Simulation summary

Q: What does HISS give for indium tantalate in I4_1/a?
A: The cell volume per atom is 11.2 Å³/atom.
Experiment gives InTaO4 (P2/c) a volume of 11.98 Å³/atom (diffraction).